HSE06 gives tetragonal Cs2CaMgAs2 (P-4m2, tetragonal) a calculated smallest valence-to-conduction band separation at the same k-point of 2.07 eV and a calculated fundamental gap including spin–orbit effects of 1.89 eV.
r²SCAN+rVV10 gives monoclinic C12H11N5O (P21, monoclinic) a calculated smallest valence-to-conduction band separation at the same k-point of 2.67 eV.
HSE06 predicts that Cu9O2(SeO3)4Cl6 (C2/m) has a calculated smallest valence-to-conduction band separation at the same k-point of 2.87 eV.
In experiments on HfO2 (monoclinic, P21/c), the smallest direct gap is 5.61 eV (powder, 300 K, diffuse reflectance). In experiments on HfO2 (phase not stated), the band gap is 5.8 eV (approximate value). HSE06 predicts that orthorhombic HfO2 (Pmn21, orthorhombic) has a calculated smallest valence-to-conduction band separation at the same k-point of 5.80 eV, a calculated fundamental gap including spin–orbit effects of 5.44 eV and a calculated lowest direct bandgap including spin-orbit interaction of 5.68 eV.
r²SCAN+U predicts that tetragonal NaCuRhF6 (P42nm, tetragonal) has a calculated smallest valence-to-conduction band separation at the same k-point of 1.21 eV.
HSE06 gives orthorhombic Sr2AlTiS5 (Cmc21, orthorhombic) a calculated smallest valence-to-conduction band separation at the same k-point of 2.46 eV.
HSE06 predicts that monoclinic KSrCuBr4 (P21/m, monoclinic) has a calculated smallest valence-to-conduction band separation at the same k-point of 4.02 eV and a calculated fundamental gap including spin–orbit effects of 3.95 eV.
HSE06 gives monoclinic PbAl2GeO6 (C2/c, monoclinic) a calculated smallest valence-to-conduction band separation at the same k-point of 5.18 eV, a calculated fundamental gap including spin–orbit effects of 4.68 eV and a calculated lowest direct bandgap including spin-orbit interaction of 4.71 eV.
r²SCAN+U gives monoclinic NaCoMnCl6 (C2/c, monoclinic) a calculated smallest valence-to-conduction band separation at the same k-point of 0.77 eV.
HSE06 predicts that monoclinic ordered Cs1.5Rb0.5AgSb (Pm, monoclinic) has a calculated smallest valence-to-conduction band separation at the same k-point of 1.69 eV, a calculated fundamental gap including spin–orbit effects of 1.68 eV and a calculated lowest direct bandgap including spin-orbit interaction of 1.68 eV.
HSE06 gives monoclinic AlSCl7 (Pc, monoclinic) a calculated smallest valence-to-conduction band separation at the same k-point of 4.09 eV and a calculated fundamental gap including spin–orbit effects of 4.06 eV.
HSE06 predicts that trigonal SrCmAtO6 (P-31c, trigonal) has a calculated smallest valence-to-conduction band separation at the same k-point of 2.01 eV.
HSE06 gives tetragonal Zn2VO(PO4)2 (I4cm, tetragonal) a calculated smallest valence-to-conduction band separation at the same k-point of 4.75 eV.
r2SCAN predicts that CaZrTi2O7 (C2/c) has a calculated smallest valence-to-conduction band separation at the same k-point of 3.44 eV.
r²SCAN+rVV10 gives monoclinic Rb3K2TlCl6 (C2/m, monoclinic) a calculated smallest valence-to-conduction band separation at the same k-point of 4.57 eV and a calculated fundamental gap including spin–orbit effects of 4.26 eV.
GW (G₀W₀@r²SCAN) gives Mg3BN3 (P63/mmc) a calculated smallest valence-to-conduction band separation at the same k-point of 3.29 eV, a quasiparticle weight at the valence band maximum of 0.76 and a quasiparticle weight at the conduction band minimum of 0.83.